Simulation summary

PET-OMat-S (machine-learned potential) predicts that monoclinic ordered NiGe0.5Si0.5 (P21/m, no. 11) (remark: without LO-TO splitting) has a highest Γ-point phonon frequency of 375 1/cm.
PBEsol predicts that orthorhombic LiBiSeTe (Pmn21, no. 31) has a conduction-band effective mass of 0.29 m0.
LDA predicts that a neutral vacant Cr site (Va_Cr) (site 2 of 2) in orthorhombic MoCr3B4 (Amm2, no. 38) (24-atom supercell, referenced to the pure elements) (remark: doubtful: it includes the strain energy of another functional's geometry) has a defect formation enthalpy ΔHf of 2.82 eV.
LDA gives a 2D slab of hexagonal NbSe2 (niobium(IV) selenide) (P63/mmc, no. 194) (N = 4 layers) a workfunction of 5.88 eV. Measurements on NbSe2 (P63/mmc) find a work function of 5.9 eV.